Calculated properties

formula & symmetry & method & average volume per atom [Å^3/atom] & observed \\
\hline
InCl & P63/mmc & HSE06 & 41.3 & InCl (P213): volume = 29.56 Å³/atom (diffraction) \\